Computed values

Crystal  Symmetry  Case  Theory  Remark  Result  observed
MgTaO3  Pbcn  no spin  r2SCAN  -  crystal density 7.65 g/cm^3; E<sub>coh</sub> 6.56 eV atom⁻¹  -
Y2GeTe4  R-3m  -  r2SCAN+rVV10  -  volume per atom 32.3 Å³/atom  -
LiCd2AuS4  Cmmm  -  derived from AFQMC on cohesion (with the RPA's size correction)  -  correlation contribution to E<sub>coh</sub> 1.54 eV atom⁻¹  -
Zn<sub>3</sub>Cu<sub>9</sub>Ti<sub>4</sub>  Pm-3m  -  r2SCAN  -  volume per atom 12.9 Å³/atom  -
TaY<sub>2</sub>S<sub>5</sub>  R-3m  -  r2SCAN+rVV10  the magnetic order is undecided  max. atomic moment 0.59 μ_B; magnetization 0.06 T; spin polarization ratio at the Fermi energy (absolute value) 100 %; lowest energy among non-FM spin configurations, referenced to FM 0.0 meV per magnetic atom  -
Mo<sub>2</sub>MgCaN<sub>4</sub>  P-3m1  -  r2SCAN, harmonic  -  r2SCAN-calculated lowest optical vibrational frequency at Γ (minus sign for imaginary modes) 119 1/cm; r2SCAN maximum zone-center phonon frequency without the nonanalytic correction 783 1/cm; lowest r2SCAN phonon frequency at zone-boundary points q = G/2 (negative if imaginary) 74 1/cm; largest-magnitude imaginary frequency in the r2SCAN phonon spectrum (shown as negative, 0 if none) 0 1/cm; ω<sub>max</sub> (r2SCAN) 784 1/cm; r²SCAN mean phonon frequency 433 1/cm  -
(10-14) MgSiN<sub>2</sub> surface  R-3m  -  r2SCAN  -  surface energy σ 1.12 J m-2  -
VPS<sub>3</sub>  Pnnm  -  r2SCAN+rVV10  -  crystal density 3.20 g/cm^3; formation energy ΔE<sub>cp</sub> relative to the most competing phases 95 meV per atom; E<sub>coh</sub> 4.24 eV atom⁻¹  -
(001) Sn<sub>4</sub>CrNb surface  F222  -  r2SCAN  -  surface energy σ 0.83 J m-2  -
Bi2Cd2Mn3In2Ga2Te8  Pmm2  -  r2SCAN+rVV10  -  spin-spiral stabilization energy relative to the most stable collinear configuration 3.8 meV per magnetic atom; spin-spiral rotation angle per unit length 227 ° per nm; modulation period of the spiral spin structure 16 Å; deviation from collinearity of the nearest mutually rotated spins in the spin spiral 79 deg  -
(111) BaSbAs<sub>2</sub> surface  C2/m  -  r2SCAN+rVV10  -  workfunction 4.40 eV  -
ZrAl<sub>2</sub>NiN<sub>4</sub>  Pc  -  r2SCAN  the magnetic order is undecided  net magnetic moment μ 0.05 μB/atom  -
ZrAl<sub>4</sub>Mg<sub>2</sub>SiN<sub>8</sub>  P1  -  HSE06  -  computed E<sub>gap</sub> 4.50 eV  -
AgSbS<sub>2</sub>  P2<sub>1</sub>/c  -  r2SCAN  -  computed E<sub>gap</sub> 0.96 eV  AgSbS2 (miargyrite, monoclinic, Cc): band gap 1.72 eV (powder, diffuse reflectance spectroscopy)
MnNa<sub>4</sub>O<sub>4</sub>  P-42<sub>1</sub>c  -  r2SCAN+U  -  net magnetic moment μ 0.00 μB/atom  -
Cu<sub>2</sub>Co<sub>3</sub>Y  P6/mmm  -  r2SCAN  -  volume per atom 14.1 Å³/atom  -